DFT results

| Formula | Space group | Case | Theory | Result | lab value |
|---|---|---|---|---|---|
| CsK4CuO2S | P4/mmm, no. 123 | on the lattice of RbK4CuO2S | DFT-HSE06 | lowest zone-center optical phonon frequency (negative if imaginary) 46.11 cm⁻¹ | - |
| Mg2Cd3S4Se | R3m, no. 160 | -0.75% biaxial strain in the (10-10) plane | DFT-HSE06 | ε⊥ (normal to the (10-10) plane) 0.771 % | - |
| β-cristobalite SiO2 | I-42d | +3% biaxial strain in the (110) plane | DFT-HSE06 | volume 16.2 Å^3/atom | unstrained SiO2 (P3221): volume = 12.56 Å³/atom (298 K, diffraction) |
| K2IClF2 | I4mm, no. 107 | - | SevenNet-0 (machine-learned potential) | volume 25.9 Å^3/atom | - |